Task: estimate the PBEsol result for Cd4SeTe3 (P3m1) (biaxially strained by -1% in the (0001) plane) (remark: doubtful: the gap is so narrow that the bands may be inverted).
Answer: hole effective mass mh* harmonically averaged over directions 0.125 m_0

Q: What does WC give for a nanosheet of GeS (germanium(II) sulfide) (remark: doubtful)?
A: The hole effective mass mh* harmonically averaged over directions is 0.774 m_0.

Q: What does PBEsol give for BaSrHfSnO6 (P42/mmc) (-4.5% biaxial strain in the (001) plane, other dimensions held) (remark: doubtful)?
A: The hole effective mass mh* harmonically averaged over directions is 1.095 m_0.

As measured, FeLiS2O8 (P21/c) has an ordered moment of 4.33 μB (for Fe, 1.85 K, neutron powder diffraction).
Q: What does PBE+U give for FeLiS2O8 (C2/m)?
A: The hole effective mass mh* harmonically averaged over directions is 1.870 m_0 and the largest local magnetic moment (spin contribution) is 4.176 μ_B.

Q: What does LAK give for AlIn2Sc2N5 (R3m)?
A: The hole effective mass mh* harmonically averaged over directions is 0.602 m_0.

Task: estimate the PBEsol result for PbCsBrCl2 perovskite (P4/mmm) ([001] axis strained uniaxially by +1.5%).
Answer: hole effective mass mh* harmonically averaged over directions 0.169 m_0, energy relative to the unstrained structure 1.191 meV atom⁻¹ and uniaxial tensile stress (negative in compression) 0.726 GPa

Q: What does PBEsol+D3(BJ) give for CuLiO (I4/mmm) (applied [110]–[001] shear of +2.25%)?
A: The hole effective mass mh* harmonically averaged over directions is 2.585 m_0, the energy relative to the unstrained structure is 0.401 meV atom⁻¹ and the τ_shear is 0.500 GPa.

Task: estimate the PBEsol result for TiZrBa2O6 (P4/mmm) (applied [100]–[001] shear of +2.4%) (remark: doubtful).
Answer: hole effective mass mh* harmonically averaged over directions 1.240 m_0

Q: What does LDA give for InBNP (P-6m2)?
A: The hole effective mass mh* harmonically averaged over directions is 0.350 m_0, the Voigt–Reuss–Hill shear modulus is 27.78 GPa, the aggregate Young's modulus Y (VRH) is 74.02 GPa, the C11 is 340.1 GPa and the C12 is 192.6 GPa.

Q: What does PBEsol give for Ge3C5 (P-43m)?
A: The hole effective mass mh* harmonically averaged over directions is 0.541 m_0, the Voigt–Reuss–Hill shear modulus is 182.4 GPa, the aggregate Young's modulus Y (VRH) is 429.4 GPa, the C11 is 405.4 GPa and the C12 is 129.3 GPa.

Task: estimate the PBEsol result for Nb2LiKO6 (R3) (remark: doubtful).
Answer: hole effective mass mh* harmonically averaged over directions 3.056 m_0

Q: What does PBE give for Mg2Zn3O5 (R3m) (-3% uniaxial strain along [0001], other dimensions held)?
A: The hole effective mass mh* harmonically averaged over directions is 0.833 m_0, the energy relative to the unstrained structure is 8.407 meV atom⁻¹ and the uniaxial tensile stress (negative in compression) is -6.563 GPa.

Q: What does LDA give for WMo3S8 (Imm2)?
A: The hole effective mass mh* harmonically averaged over directions is 0.658 m_0.

Task: estimate the PBEsol result for Cd2MgTe3 (P3m1).
Answer: hole effective mass mh* harmonically averaged over directions 0.240 m_0

Task: estimate the PBE result for Ga3Al3As4Sb2 (Cm).
Answer: hole effective mass mh* harmonically averaged over directions 0.106 m_0

Q: What does PBE give for Ge3Hf3N8 (P-6) (biaxially strained by -1% in the (0001) plane)?
A: The hole effective mass mh* harmonically averaged over directions is 1.380 m_0, the energy relative to the unstrained structure is 2.553 meV atom⁻¹ and the average in-plane normal stress (+ tensile, − compressive) is -2.592 GPa.

Task: estimate the r2SCAN result for PbCdSeTe (R3m).
Answer: hole effective mass mh* harmonically averaged over directions 0.475 m_0

In experiments on GaN (wurtzite, P63mc), the hole mass is 0.8 m_e (approximate).
Q: What does rev-vdW-DF2 give for GaN (gallium(III) nitride) (P63/mmc) (remark: doubtful)?
A: The hole effective mass mh* harmonically averaged over directions is 1.652 m_0.

Task: estimate the r2SCAN result for HfPbN2 (P4/nmm).
Answer: hole effective mass mh* harmonically averaged over directions 0.281 m_0

Task: estimate the PBE result for Ti2HfZrO8 (P-1) (biaxially strained by -2% in the (001) plane).
Answer: hole effective mass mh* harmonically averaged over directions 2.378 m_0, energy relative to the unstrained structure 10.57 meV atom⁻¹ and average in-plane normal stress (+ tensile, − compressive) -7.097 GPa

Q: What does LDA give for ZrHf3O8 (Pmm2) ([001] axis strained uniaxially by -0.5%) (remark: doubtful)?
A: The hole effective mass mh* harmonically averaged over directions is 1.138 m_0.

Q: What does r2SCAN give for Ge3SiO8 (C2/m)?
A: The hole effective mass mh* harmonically averaged over directions is 1.302 m_0.

Task: estimate the PBEsol result for SrHfTa2O8 (Cm) (-0.75% biaxial strain in the (001) plane).
Answer: hole effective mass mh* harmonically averaged over directions 2.198 m_0, energy relative to the unstrained structure 1.258 meV atom⁻¹ and average in-plane normal stress (+ tensile, − compressive) -1.624 GPa

Q: What does PBE give for Zn3CdSe3Te (Pmm2) (applied [010]–[100] shear of +3.6%)?
A: The hole effective mass mh* harmonically averaged over directions is 0.182 m_0, the energy relative to the unstrained structure is 1.521 meV atom⁻¹ and the τ_shear is 0.509 GPa.